cubic Laves phase MgZn$_{2}$ was studied in PBEsol, where its volume equals 15.9 Å^3/atom. Experiment gives MgZn2 (P63/mmc) a volume of 16.23 Å³/atom (diffraction).
Cd₂Pt₂FeCr in R3m, rhombohedral was studied in PET-OMat-S (machine-learned potential) (remark: not the ground state), where its volume equals 20.6 Å^3/atom.
Within SevenNet-0 (machine-learned potential), CFTS in I$\bar{4}$2m is found to have a volume of 20.0 Å^3/atom. Measurements on Cu2FeSnS4 (I-42m) find a volume of 19.91 Å³/atom (diffraction).
Ti4Si3Ge in P2/m was studied in PBEsol, where its volume equals 14.6 Å^3/atom.
Tl$_{2}$Ga$_{2}$Se$_{3}$Te in P3m1 was studied in PBE+D3(BJ), where its volume equals 28.6 Å^3/atom.
L12 Fe$_{3}$Pt in Pm$\bar{3}$m was studied in r2SCAN, where its volume equals 13.1 Å^3/atom. As measured, it has a volume of 14.49 Å³/atom (diffraction).
Within PBEsol, RhAg in Cmmm is found to have a volume of 15.1 Å^3/atom.
Within LDA, Ba$_{2}$ZrSnO$_{6}$ in P4/mmm is found to have a volume of 13.9 Å^3/atom.
Ge$_{3}$Si$_{5}$ in Cm (uniaxial strain ∥ [100]: +2%) was studied in GFN1-xTB (tight binding), where its volume equals 23.1 Å^3/atom.
Within LDA, Bi$_{2}$CdS$_{4}$ in I$\bar{4}$2d (pressure: 8 GPa) is found to have a volume of 19.6 Å^3/atom.
rock-salt TiN in Fm-3m was studied in r2SCAN, where its volume equals 9.5 Å^3/atom. In experiments on it, the volume is 9.51 Å³/atom (diffraction).
TiW in Cmme was studied in MACE-MPA-0 (machine-learned potential), where its volume equals 16.4 Å^3/atom.